First-principles data

According to r2SCAN, OsSnO (Pmn21) has a computed E_g^dir of 0.643 eV. According to LDA, ZrNbO4 (P4/mmm, tetragonal) (+0.8% strain applied along the [001] axis) has an average volume per atom of 10.3 Å^3/atom. At the r2SCAN+D3(BJ) level, Al2Ge4O11 (P-1, triclinic) (+0.5% strain applied along the [010] axis) shows a computed E_g^dir of 2.895 eV. According to PBEsol, AgCuAl2Se4 (I-4) has a formation energy of -0.58 eV atom⁻¹. At the r2SCAN level, B1 CdS (+1.5% biaxial strain parallel to (001)) shows a computed E_g^dir of 2.156 eV. When unstrained CdS (P63mc) is measured, the band gap is 2.42 eV (bulk). According to MACE-MPA-0 (machine-learned potential), B2 MgGd has a B_0 of 40 GPa. According to LDA, trigonal Te (P3121, trigonal) (-1% strain applied along the [11-20] axis) has an average volume per atom of 30.8 Å^3/atom. As measured, unstrained Te (P3121) has a volume of 33.99 Å³/atom (diffraction). At the HSE06@PBE level, SnZnGe2N4 (Cm, monoclinic) shows a computed E_g^dir of 1.124 eV. At the LAK level, Ti8CN3 (P2/m, monoclinic) (at 12 gigapascals) shows a D(E) averaged from about 0.4 eV below to about 0.4 eV above E_F of 0.439 states/eV per atom. At the SevenNet-l3i5 (machine-learned potential) level, L10 PdNi (P4/mmm, tetragonal) shows an average volume per atom of 13.4 Å^3/atom. According to PBEsol, Hf2ZrTiO8 (P1, triclinic) has a computed band gap of 2.88 eV. According to PET-MAD-S 1.6 (machine-learned potential), Sc2InAlN4 (I-4m2, tetragonal) has a formation energy of -1.34 eV atom⁻¹. At the MS2 level, Pb2HfTiO6 (P4mm, tetragonal) shows a CBM effective mass of 0.31 m0. According to HSEsol, Na2H2OSe (Pm, monoclinic) (at 4 gigapascals) has a computed band gap of 3.44 eV. According to PBE+D3(BJ), CdI2-type MgI2 (P-3m1) (+2.4% biaxial strain in the (0001) plane) (remark: without LO-TO splitting) has an ω_max(Γ) of 251 1/cm. According to PBE, CdHg5S6 (Pm, monoclinic) (remark: doubtful) has a shear modulus (VRH average) of 14.76 GPa, an E_Hill of 40.38 GPa, a Poisson's ratio (Voigt–Reuss–Hill average) of 0.368, a longitudinal sound speed in the polycrystalline material of 3.228 km s⁻¹, an aggregate shear-wave velocity V_S of 1.477 km s⁻¹ and a θ_D from elastic constants of 165.7 K. According to PET-OMAD-S (machine-learned potential), HfZrO4 (P21, monoclinic) (-1.6% biaxial strain parallel to (100)) has a strain energy E_s of 6.720 meV/atom and a direction-averaged in-plane stress σ_ip (positive for tension) of -5.804 GPa. According to PBE, a freestanding sheet of Nb2Se3S (+1.5% in-plane biaxial strain) has a computed band gap of 0.00 eV. At the vdW-DF-C09 level, 4H-SiC (P63mc, hexagonal) (+0.75% biaxial strain parallel to (0001)) shows an average volume per atom of 10.7 Å^3/atom. When unstrained SiC (R3m) is measured, the volume is 10.33 Å³/atom (diffraction). According to HSE06@PBE, zinc-blende GaAs (F-43m) (-3% uniaxial strain along [001], other dimensions held) has a computed E_g^dir of 0.914 eV. In experiments on unstrained GaAs (zincblende, F-43m), the band gap is 1.42 eV (300 K, spectroscopic ellipsometry). At the SevenNet-0 (machine-learned potential) level, ZrCo4Al8 (I4/mmm, tetragonal) shows a single-crystal elastic constant C44 of 35.40 GPa. At the PBEsol level, Ag2Ga3Al3 (P-4m2) shows a formation energy of 0.03 eV atom⁻¹. According to GFN1-xTB (tight binding), CoAuNi2Si4 (Pm, monoclinic) (remark: doubtful: it relaxed to a cell whose proportions differ from the given one's by over 8%) has a shear modulus (VRH average) of 26.96 GPa, an E_Hill of 74.66 GPa, a Poisson's ratio (Voigt–Reuss–Hill average) of 0.385, a longitudinal sound speed in the polycrystalline material of 4.506 km s⁻¹, an aggregate shear-wave velocity V_S of 1.951 km s⁻¹ and a θ_D from elastic constants of 270.8 K. According to PBEsol, Li8MnO6 (R-3, rhombohedral) (at 2.5 gigapascals) (remark: doubtful) has a CBM effective mass of 4.14 m0.